SCAN+rVV10 gives Pd3In in Fm-3m an enthalpy of formation of -0.45 eV/atom. As measured, Pd3In (I4/mmm) has a formation enthalpy of -212.6 kJ/mol, or -0.5509 eV/atom (powder, 320 K, liquid-tin solution calorimetry).
r²SCAN+rVV10 predicts that KMgSbBr2Cl4 in C2 has an enthalpy of formation of -1.65 eV/atom.